Calculated properties

We ran hybrid DFT (HSE06) on HfYLaSrO6 (space group P21) and found that its calculated band-gap energy is 6.3 eV.
When Cr6B (space group Cmcm) is calculated with DFT (r2SCAN), the mean atomic volume is 12 A^3/atom.
When Ir2AsO5 (space group Immm) is calculated with r2SCAN+rVV10 (remark: the magnetic order is undecided), the maximum local magnetic moment is 0.16 μ_B, the J_s is 0.03 T and the absolute value of the spin polarization at E_F is 30 %.
When ZnBr (space group P-3m1) is calculated with a learned potential, on a structure that the potential relaxed and DFT didn't, the MLIP-relaxed volume (no DFT relaxation) is 25.61 A^3/atom, the MLIP formation energy (MLIP-relaxed structure, no DFT relaxation) is -0.702 eV atom⁻¹ and the MLP-predicted formation energy with respect to competing phases for a structure relaxed by the MLP only, without DFT is 122 meV atom⁻¹.
When the (411) surface of Ca4MgPdSi2 (space group I4/mcm) is calculated with DFT (r2SCAN), the surface energy per unit area is 0.9 J m-2.
We ran r2SCAN+rVV10 on Bi2Sb (space group C2/m) and found that its mass density is 8.79 g/cm^3, its energy of cohesion is 2.63 eV atom⁻¹ and its total DOS at the Fermi energy is 0.051 per eV per atom. Experiment gives Bi2Sb (R-3m) a density of 8.886 g/cm³ (287.15 K, specific gravity of Bi-Sb alloy).
When Sr2Be3Sc2B2O11 (space group I-4m2) is calculated with DFT (r2SCAN), the E_form is -3.1 eV atom⁻¹.
When Be5Ni4Co (space group R-3m) is calculated with DFT (r2SCAN), the mean atomic volume is 9 A^3/atom.
When Hf2CoSe6 (space group P-3m1) is calculated with r2SCAN+rVV10 (remark: the magnetic order is undecided), the net spin moment is 0.1 μ_B/atom.
When Ni3NaO6 (space group Cm) is calculated with r2SCAN+U+rVV10 (remark: the magnetic order is undecided), the maximum local magnetic moment is 0.91 μ_B, the J_s is 0.10 T and the energy by which FM order is favored over the best competing order is 0.0 meV per magnetic atom.
We ran DFT (r2SCAN) on Ba3CaSi2O8 (space group P-3m1) and found that its E_form is -3.3 eV atom⁻¹.
We ran DFT (r2SCAN) on Co2CrVSi2 (space group Pmn21) and found that its mass density is 6.38 g/cm^3, its formation energy with respect to competing phases is 9 meV atom⁻¹, its energy of cohesion is 4.94 eV atom⁻¹ and its total DOS at the Fermi energy is 0.57 per eV per atom.
We ran hybrid DFT (HSE06) on Tc2LaNaO6 (space group Pmn21) and found that its calculated smallest direct band-gap energy E_g,dir is 2.63 eV, its mass density is 6.37 g/cm^3 and its formation energy with respect to competing phases is -22 meV atom⁻¹.
When TiMo3Mn6Ge2 (space group P3m1) is calculated with DFT (r2SCAN), the E_form is -0.1 eV atom⁻¹.
When SnAlO2 (space group P212121) is calculated with r2SCAN+rVV10, the mean atomic volume is 15 A^3/atom.
We ran DFT (r2SCAN) on Pt (space group Fm-3m) and found that its incompressibility is 272 GPa. In the lab, it shows a bulk modulus of 276 GPa (fcc).
We ran DFT (r2SCAN) on Ni2B (space group Fddd) and found that its mass density is 8.31 g/cm^3, its formation energy with respect to competing phases is 24 meV atom⁻¹, its energy of cohesion is 5.43 eV atom⁻¹ and its total DOS at the Fermi energy is 0.62 per eV per atom. Experiment gives Ni2B (CuAl2 type, I4/mcm) a density of 7.9 g/cm³.
We ran r2SCAN+U on VCrO4 (space group Pmn21) and found that its mean atomic volume is 10 A^3/atom. Experiment gives VCrO4 (Cmcm) a volume of 11.38 Å³/atom (diffraction).
We ran r2SCAN+rVV10 on Ru3Se5F2 (space group P21) and found that its mass density is 7.03 g/cm^3, its formation energy with respect to competing phases is 43 meV atom⁻¹ and its energy of cohesion is 4.39 eV atom⁻¹.
When Ni2NdSbO6 (space group P-1) is calculated with r2SCAN+U+rVV10, the mass density is 6.77 g/cm^3 and the formation energy with respect to competing phases is 80 meV atom⁻¹.
We ran DFT (r2SCAN) on WTaCa2O6(11-2) (space group P21/c) and found that its surface energy per unit area is 1.5 J m-2.
When ZnCuMnP2 (space group Cm) is calculated with r2SCAN+rVV10, the mass density is 5.27 g/cm^3, the formation energy with respect to competing phases is 71 meV atom⁻¹, the energy of cohesion is 3.56 eV atom⁻¹ and the total DOS at the Fermi energy is 0.27 per eV per atom.
When Cu3Co4O7 (space group P3m1) is calculated with r2SCAN+U, the maximum local magnetic moment is 2.31 μ_B, the J_s is 0.00 T and the energy by which FM order is favored over the best competing order is -128 meV per magnetic atom.
When Nb3N5 (space group C2/m) (non-spin-polarized) is calculated with DFT (r2SCAN), the mass density is 5.58 g/cm^3 and the energy of cohesion is 6.41 eV atom⁻¹.